We ran DFT-LDA on Nb2Cr2CN in No. 99 (uniaxially strained by -4.5% along [100]) and found that its cell volume per atom is 11 Å3/atom.

When GaAl5P3Sb3 in No. 8 is calculated with DFT-LDA, the cell volume per atom is 24 Å3/atom.

We ran GGA-PBEsol on potassium tantalum chloride (K2TaCl6) in No. 225 and found that its cell volume per atom is 26 Å3/atom. In the lab, K2TaCl6 (Fm-3m) shows a volume of 27.72 Å³/atom (293 K, diffraction).

When Ti2VCN2 in No. 5 (C2 ordering) is calculated with GGA-PBEsol, the cell volume per atom is 9 Å3/atom.

We ran SevenNet-0 (machine-learned potential) on Nb2CN in P4/mmm and found that its cell volume per atom is 11 Å3/atom.

We ran PBEsol+D3(BJ) on Na3LiS4 in P3m1 and found that its cell volume per atom is 19 Å3/atom.

When TaWAl10 in P312 (-2.4% uniaxial strain along [11-20]) is calculated with EAM (force field), the cell volume per atom is 17 Å3/atom.

When Ba4BiAsSb2O12 in No. 139 (uniaxially strained by +1% along [001]) is calculated with PET-MAD-S 1.6 (machine-learned potential), the cell volume per atom is 15 Å3/atom.

When wurtzite MgTe ((0001)-plane biaxial strain: -1%) is calculated with GGA-PBEsol, the cell volume per atom is 34 Å3/atom. Measurements on unstrained MgTe (P63mc) find a volume of 32.42 Å³/atom (diffraction).

When Li4V3SbO8 in No. 12 is calculated with PBE+U, the cell volume per atom is 10 Å3/atom.

We ran GGA-PBEsol on GaBNP in No. 8 and found that its cell volume per atom is 12 Å3/atom.

When AlB2P3 in No. 63 (under 2 GPa pressure) is calculated with rev-vdW-DF2, the cell volume per atom is 17 Å3/atom.

When ordered Ba0.5Sr0.5VO3 in No. 187 (spin-restricted) is calculated with GGA-PBEsol (remark: doubtful: the cell may not be fully relaxed), the cell volume per atom is 13 Å3/atom.

We ran PET-OMat-S (machine-learned potential) on ruthenium nickel silicide (RuNiSi2) in No. 4 ((100)-plane biaxial strain: +0.8%) and found that its cell volume per atom is 12 Å3/atom.

We ran GGA-PBE on lead zinc rhenium oxide (Pb2ZnReO6) in No. 225 and found that its cell volume per atom is 13 Å3/atom.

When bismuth antimonide (Bi7Sb) in No. 160 (uniaxially strained by +2% along [0001]) is calculated with GGA-PBE, the cell volume per atom is 37 Å3/atom.

When stishovite (SiO2) (under 4 GPa pressure) is calculated with DFT-LDA, the cell volume per atom is 8 Å3/atom. Experiment gives SiO2 (P42/mnm) at ambient pressure a volume of 7.75 Å³/atom (diffraction).

When Al2PSb in P3m1 is calculated with PET-OMat-S (machine-learned potential), the cell volume per atom is 25 Å3/atom.

We ran GGA-PBEsol on WFeCu2Sb2 in P4mm (+3% uniaxial strain along [110]) and found that its cell volume per atom is 16 Å3/atom.

We ran r2SCAN+rVV10 on bcc Ta and found that its cell volume per atom is 18 Å3/atom. Experimentally, Ta (Im-3m) has a volume of 18.06 Å³/atom (diffraction).

When thorium oxide (ThO2) in No. 136 is calculated with DFT-LDA, the cell volume per atom is 17 Å3/atom. Measurements on ThO2 (Fm-3m) find a volume of 14.57 Å³/atom (diffraction).

We ran GGA-PBE on chromium titanium tantalum carbide (CrTi2TaC4) in No. 65 (uniaxially strained by +2% along [001]) and found that its cell volume per atom is 10 Å3/atom.

We ran GGA-PBE on lanthanum bismuth gallium oxide (LaBiGa2O6) in No. 123 (under 3 GPa pressure) and found that its cell volume per atom is 12 Å3/atom.

We ran GGA-PBE on Ta4VCN4 in No. 8 (uniaxially strained by -3% along [001]) and found that its cell volume per atom is 10 Å3/atom.

When MgCu2-type ZrV2 ((110)-plane biaxial strain: -0.5%) is calculated with GGA-PBEsol, the cell volume per atom is 16 Å3/atom. In the lab, unstrained ZrV2 (Fd-3m) shows a volume of 17.09 Å³/atom (diffraction).

We ran GGA-PBEsol on NaAgLu2O4 in I-4m2 and found that its cell volume per atom is 13 Å3/atom.

When Ti8CN7 in Cmmm (+2% biaxial strain in the (001) plane) is calculated with PET-OMat-S (machine-learned potential), the cell volume per atom is 10 Å3/atom.

We ran GGA-PBE on intermetallic FeCoNi in No. 107 and found that its cell volume per atom is 11 Å3/atom.

When In2AlAs2Bi in No. 156 (under 3 GPa pressure) is calculated with r2SCAN meta-GGA, the cell volume per atom is 28 Å3/atom.

When MgP2Mo2O10 in No. 1 is calculated with GGA-PBE, the cell volume per atom is 13 Å3/atom.

When ZrPCl in No. 115 (under 1 GPa pressure) is calculated with MACE-MPA-0 (machine-learned potential), the cell volume per atom is 23 Å3/atom.

When zirconium titanium nitride (ZrTi2N3) in No. 71 (uniaxially strained by -3% along [010]) is calculated with PET-MAD-S 1.6 (machine-learned potential), the cell volume per atom is 10 Å3/atom.